{"compound": "Ag2CoCrO4", "space_group": "P-3m1", "method": "r²SCAN+U", "volume per atom [Å³ per atom]": 11}
{"compound": "AgBe3AlTe5", "space_group": "P1", "method": "HSE06", "E_f [eV atom⁻¹]": -0.5}
{"compound": "Sr3CrSbO3", "space_group": "P63/m", "system": "transition: Néel", "method": "r²SCAN+rVV10 fit to orders", "θ_CW (fit to energies of magnetic configurations) [K]": -1248, "magnon bandwidth from energy mapping [meV]": 272, "magnon velocity from energy mapping [km s⁻¹]": 98.0}
{"compound": "LiBePO4", "space_group": "R3", "method": "HSE06", "E_f [eV atom⁻¹]": -2.6}
{"compound": "Li2BeCl4", "space_group": "I-42m", "method": "HSEsol", "volume per atom [Å³ per atom]": 23}
{"compound": "MgC2O4", "space_group": "P21/c", "method": "PBE", "volume per atom [Å³ per atom]": 11}
{"compound": "SrFeH8", "space_group": "P42/nmc", "system": "without spin polarization", "method": "PBE", "E_f [eV atom⁻¹]": -0.2}
{"compound": "YPtZn2", "space_group": "Pmmn", "method": "r2SCAN", "E_f [eV atom⁻¹]": -0.8}
{"compound": "Hg2SnSe4", "space_group": "I-4", "method": "HSEsol", "calculated E_g^dir [eV]": 0.97, "theoretical density [g/cc]": 7.15, "formation energy ΔE_cp relative to the most competing phases [meV per atom]": 0, "lab value": "density = 7.13 g/cm³ (thiogallate (defect chalcopyrite), calculated from lattice parameters, X-ray)"}
{"compound": "VCo6Be16", "space_group": "Fd-3m", "system": "no spin", "method": "r2SCAN", "E_f [eV atom⁻¹]": 0.1}
{"compound": "Si2H5Cl2", "space_group": "P1", "method": "r²SCAN+D4", "theoretical density [g/cc]": 1.31}
{"compound": "K2S3O10", "space_group": "C2", "method": "r2SCAN", "E_f [eV atom⁻¹]": -1.6}
{"compound": "kesterite Cu2ZnSiTe4", "method": "r²SCAN with spin-orbit coupling", "r2SCAN spin splitting at the conduction band minimum [meV]": 3, "Rashba coupling strength α_R at the bottom of the conduction band in r2SCAN [eV Å]": 0.26, "uniaxial spin fraction at the CB edge (r2SCAN) [%]": 68, "overall proportion of CBM spin polarization along one axis from r2SCAN [%]": 35, "ΔE_valley (VBM, r2SCAN) [meV]": 0.000}
{"compound": "BrF2", "space_group": "C2", "method": "HSE06", "calculated energy gap [eV]": 3.6}
{"compound": "AgMnCl3", "space_group": "R3c", "method": "r²SCAN+rVV10", "largest site-resolved magnetic moment [μ_B]": 4.39, "volume magnetization μ_0M [T]": 0.00, "FM stabilisation energy against the most favourable competing order [meV per magnetic atom]": -54}
{"compound": "BeFe2O4", "space_group": "Fd-3m", "method": "r²SCAN+U", "calculated energy gap [eV]": 1.2}
{"compound": "ScZr2NbCo2", "space_group": "Fmm2", "method": "PBEsol", "theoretical density [g/cc]": 7.18, "D(E_F) [per eV per atom]": 1.18}
{"compound": "Sr2NiMoO6", "space_group": "I4/m", "method": "r²SCAN+U", "largest site-resolved magnetic moment [μ_B]": 1.70, "volume magnetization μ_0M [T]": 0.00, "FM stabilisation energy against the most favourable competing order [meV per magnetic atom]": -17, "lab value": "ordered moment = 1.92 μB (for Ni, 2 K, neutron powder diffraction)"}
{"compound": "AgSeS2", "space_group": "P2/c", "method": "PBE", "theoretical density [g/cc]": 3.80, "formation energy ΔE_cp relative to the most competing phases [meV per atom]": 127, "cohesive energy [eV atom⁻¹]": 2.72, "D(E_F) [per eV per atom]": 0.10}
{"compound": "HgBrCl", "space_group": "P212121", "method": "r²SCAN+rVV10", "magnetic moment per atom [μB per atom]": 0.0}
{"compound": "LiBO2", "space_group": "P2/c", "method": "HSE06", "calculated E_g^dir [eV]": 7.48, "lab value": "LiBO2 (P21/c): optical gap = 7.56 eV (vacuum-UV transmission cutoff)"}
{"compound": "ZrFeSiH", "space_group": "P4/mmm", "method": "r2SCAN", "magnetic moment per atom [μB per atom]": 0.0}
{"compound": "BaNi3As3", "space_group": "Pm-3n", "method": "PBE", "volume per atom [Å³ per atom]": 20}
{"compound": "Tl2Si2Te5", "space_group": "C2/c", "method": "r²SCAN+rVV10", "magnetic moment per atom [μB per atom]": 0.0}
{"compound": "LiAgCrF6", "space_group": "C2", "method": "r²SCAN+U", "largest site-resolved magnetic moment [μ_B]": 2.20, "volume magnetization μ_0M [T]": 0.22, "FM stabilisation energy against the most favourable competing order [meV per magnetic atom]": 35}
{"compound": "LaTaRu4Ge3", "space_group": "I4mm", "method": "r2SCAN", "bulk elastic modulus [GPa]": 167}
{"compound": "Y2Br3", "space_group": "C2/m", "method": "HSE06", "E_g (HSE06) [eV]": 1.17}
{"compound": "MnNbBr6", "space_group": "R3", "method": "r²SCAN+U+rVV10", "remark": "the magnetic order is undecided", "magnetic moment per atom [μB per atom]": 0.8}
{"compound": "Ca2MgP2", "space_group": "Cmc21", "method": "HSE06", "calculated E_g^dir [eV]": 2.39, "theoretical density [g/cc]": 2.34, "formation energy ΔE_cp relative to the most competing phases [meV per atom]": -10}
{"compound": "KCN", "space_group": "Imm2", "method": "r2SCAN", "calculated energy gap [eV]": 6.0}
{"compound": "Mn3As2", "space_group": "Ibam", "system": "compare: mixture", "method": "BEEF-vdW", "formation energy calculated with the BEEF-vdW functional [eV atom⁻¹]": -0.177, "BEEF-vdW ensemble standard deviation of the formation energy [eV atom⁻¹]": 0.214, "spread in the energy relative to the mixture of competing phases [meV per atom]": 104, "fraction of ensemble samples in which its formation from the competing phases is energetically favourable [%]": 29}
{"compound": "NaLaTcO4", "space_group": "Aem2", "method": "r2SCAN", "largest site-resolved magnetic moment [μ_B]": 1.48, "volume magnetization μ_0M [T]": 0.00, "FM stabilisation energy against the most favourable competing order [meV per magnetic atom]": -232}